DFT results

Compound	Space group	Case	experiment	Functional	Remark	Volume [Å³/atom]
PdPt3Se8	No. 148	-	-	DFT-r2SCAN	-	19.8
Pt2CuZn	I4/mmm	-	-	PET-OMAD-S (machine-learned potential)	-	13.6
W5Te8	No. 12	-	-	DFT-PBEsol	-	23.2
Mg2AsN3	Cmc21	-	-	DFT-PBEsol	-	12.1
CaNi3Si2	No. 191	+2% (10-10) biaxial strain	-	PET-OMat-S (machine-learned potential)	-	14.4
HfZr2N3	P21/m	-	-	DFT-PBEsol	-	11.7
MgHg3Te4	No. 115	-	-	DFT (LDA)	-	33.0
bcc Rh	-	-	Rh (Fm-3m): volume = 13.75 Å³/atom (diffraction)	DFT-PBEsol	-	13.9
VMnAl2	No. 123	+1.5% (001) biaxial strain	-	SevenNet-0 (machine-learned potential)	-	14.0
BaSrLaTaO6	No. 8	[001] axis strained uniaxially by -1.5%	-	DFT-PBEsol	-	15.3
C15 YCo2	-	-	volume = 15.65 Å³/atom (diffraction)	MACE-MPA-0 (machine-learned potential)	-	15.4
Ta2O5	No. 12	[001] axis strained uniaxially by +1.6%	unstrained Ta2O5 (Pmmm): volume = 12.73 Å³/atom (diffraction)	PET-OMat-S (machine-learned potential)	-	18.8
Hf2Zr3N4	No. 164	+1.5% (0001) biaxial strain	-	SevenNet-l3i5 (machine-learned potential)	-	13.6
LaNiO6Br	No. 149	-	-	r2SCAN+rVV10	not the ground state	12.5
2H-NbS2	-	[11-20] axis strained uniaxially by +2%	-	optB88-vdW	-	19.6
CrPt9Ag2	No. 123	-	-	DFT-PBEsol	-	15.0
BiSbOSe2	Cmc21	-	-	DFT-r2SCAN	-	24.1
NbCo2Ge	No. 225	-	-	DFT-r2SCAN	-	13.1
Pt5Zn	No. 123	-	-	DFT-r2SCAN	-	14.9
Mo2GaC	No. 12	-	-	MACE-MPA-0 (machine-learned potential)	-	13.4
TaNbAu6Zn4	No. 123	at 5 GPa	-	PET-OMat-S (machine-learned potential)	-	16.1
Hf6CoS2	No. 189	-	-	OFR2	-	17.2
W2Co3Ag3	No. 38	-	-	DFT (LDA)	-	13.7
Co2B	No. 62	-	Co2B (I4/mcm): volume = 8.85 Å³/atom (diffraction)	DFT-r2SCAN	-	8.7
SrNbF6	Fm-3m	-2.4% uniaxial strain along [110]	-	DFT-PBEsol	-	20.8
VNi2Al	P4/mmm	+1% biaxial strain in the (001) plane	-	DFT-r2SCAN	-	11.8
D022 VPt3	I4/mmm	+1.5% biaxial strain in the (100) plane	unstrained VPt3 (I4/mmm): volume = 14.58 Å³/atom (diffraction)	MACE-MPA-0 (machine-learned potential)	-	15.1
MnZnF4	No. 15	-	-	DFT-HSE06	-	11.9
CH3F2NOS	No. 2	at 2 GPa	-	r2SCAN+D4	-	9.8
Mg2FeIr4Ge3	No. 115	-	-	DFT-PBEsol	-	16.5
Mo2RhNi	No. 59	+1.5% (001) biaxial strain	-	DFT-r2SCAN	-	14.0
Sr4ZnCdSi4O2S12	No. 81	[100] axis strained uniaxially by +2%	-	DFT-HSE06	-	23.3